In the lab, NbN (P63/mmc) shows a volume of 10.55 Å³/atom (diffraction). According to AM05, δ′-niobium nitride (initial structure: P63/mmc) has a volume per atom of 10.6 Å³/atom.
When GaS (hexagonal, P63/mmc) is measured, the band gap is 2.59 eV (indirect). At the PBEsol level, gallium(II) sulfide (GaS) (space group #140) shows a theoretical bandgap energy of 0.00 eV.